formula; symmetry; system; functional; remark; result; experiment
tetragonal LuNi₂Si₂; I4/mmm; -1% biaxial strain in the (001) plane; DFT-r2SCAN; -; wavenumber of the lowest-lying optical phonon at the Brillouin zone centre (negative if imaginary) 143.1 1/cm; -
monoclinic LuScTa₂Se₈; Cm; +1.5% biaxial strain in the (010) plane; DFT-PBE; doubtful; harmonic mean of the directional hole effective masses 1.295 m₀; -
β-GaSe; P63/mmc; +2.4% biaxial strain in the (0001) plane; DFT-r2SCAN; -; computed electronic band gap 0.73 eV; unstrained GaSe (P63/mmc): band gap = 2.0 eV
cubic BaSnO₃; -; +1.2% biaxial strain in the (110) plane; rigid-ion Morse (force field); without LO-TO splitting; ω_max(Γ) 662 1/cm; BaSnO3 (cubic perovskite, Pm-3m): highest zone-centre phonon = 723 cm⁻¹ (single crystal, LO3 mode, flux-grown, far-IR spectroscopy)
tetragonal SnZnO₂; P4mm; at 0.5 GPa; PBE+D3+U; -; average electron effective mass 0.50 m₀; -
B32 LiGa; -; -; DFT-PBEsol; -; "elastic modulus C44 47.19 GPa; polycrystalline P-wave velocity 4.513 km s⁻¹; polycrystalline shear wave velocity 2.622 km s⁻¹; Debye temperature from elastic wave velocities 351.7 K"; -
CsCl-type IrGa; Pm-3m; on the lattice of IrAl; DFT-PBE; doubtful: differences from other cells or methods may come from unequal k-meshes, smearings or other settings; "Voigt–Reuss–Hill shear modulus 64.50 GPa; VRH-averaged elastic modulus E 179.1 GPa; elastic modulus C11 334.0 GPa; elastic modulus C12 233.9 GPa; elastic modulus C44 76.46 GPa; Poisson's ratio (Hill) 0.388"; -
orthorhombic FeSe; Cmme; +1.5% biaxial strain in the (001) plane; DFT (LDA); -; magnetization M 0.00 μ_B/atom; -
hexagonal LaRu₃Si₂; P6/mmm; -; r²SCAN+SOC; doubtful: it relaxed to a cell whose proportions differ from the given one's by over 8%; DOS near EF (about ±0.2 eV) 0.299 states/eV per atom; -
CuAu-ordered Ga₂PAs; P-4m2; +2% biaxial strain in the (100) plane; GW (G₀W₀@PBE); -; computed electronic band gap 1.12 eV; unstrained GaP0.5As0.5 (alloy, F-43m): band gap = 2.05 eV
monoclinic HfSi₂N₄; Cc; -3.6% uniaxial strain along [100]; DFT-r2SCAN; -; V/N 10.5 A^3/atom; -
trigonal Se; -; +1% biaxial strain in the (0001) plane; r²SCAN+D3(BJ); -; "lattice parameter c 5.000 Å; theoretical density 4.780 g/cm^3; mean nearest-neighbour (NN) spacing 2.380 Å; minimum first-shell distance around Se 2.380 Å; longest Se bond length in the first coordination shell 2.380 Å; strain perpendicular to the (0001) plane -0.424 %"; unstrained Se (P3121): a = 4.366, c = 4.954 Å (powder, X-ray diffraction reference card), density = 4.82 g/cm³ (298 K)
rhombohedral TlScTe₂; R-3m; -; DFT-PBE; -; "Voigt–Reuss–Hill shear modulus 20.04 GPa; VRH-averaged elastic modulus E 49.99 GPa; elastic modulus C11 59.38 GPa; elastic modulus C12 17.07 GPa; elastic modulus C13 22.03 GPa; elastic modulus C33 55.67 GPa"; -
In2Hf2O7; C2/m; -; MACE-MPA-0 (machine-learned potential); -; E_form -2.68 eV/atom; -
tetragonal LaFeSc₂O₆; I-42m; -; DFT-PBE; "not the ground state; doubtful: it includes the strain energy of another functional's geometry"; E_form -2.66 eV/atom; -
orthorhombic HfTi₂NbSi₄; Pmmm; +2.4% biaxial strain in the (001) plane; DFT-r2SCAN; -; "lattice parameter a 3.745 Å; b 4.605 Å; lattice parameter c 7.398 Å; theoretical density 6.241 g/cm^3; mean nearest-neighbour (NN) spacing 2.621 Å; minimum first-shell distance around Nb 2.608 Å"; -